Computed values

1. manganese telluride (space group P6_3/mmc, hexagonal): MACE-MPA-0 (machine-learned potential) volume 24 Å³/atom; vs experimental value: volume 25.08 Å³/atom (diffraction)
2. cubic PTO, initialized in Pm-3m symmetry: SevenNet-0 (machine-learned potential) volume 13 Å³/atom; vs experimental value: PbTiO3 (P4mm): volume 12.67 Å³/atom (158 K, diffraction)
3. ordered Mg0.25Zn0.75S0.25Se0.75 (space group Pm, monoclinic), biaxial ε∥ = -2%, (001) plane: MACE-MPA-0 (machine-learned potential) volume 23 Å³/atom
4. La4MnFe3Si4 (space group P-4m2): DFT-PBEsol volume 19 Å³/atom
5. 24R-silicon carbide (space group R3m, rhombohedral), biaxial ε∥ = -1.5%, (0001) plane: Vashishta (force field) volume 10 Å³/atom; vs experimental value: unstrained SiC (24-layer polytype, R3m): volume 10.37 Å³/atom (diffraction)
6. Cd3Bi2 (space group Pn-3m, cubic): DFT-PBEsol volume 33 Å³/atom
7. Cu2NF (space group P-4m2), at 5 GPa: r²SCAN+rVV10 volume 11 Å³/atom
8. ordered ZrGe0.5Si0.5S (space group P-4m2, tetragonal), biaxial ε∥ = -1.6%, (001) plane: BLYP volume 18 Å³/atom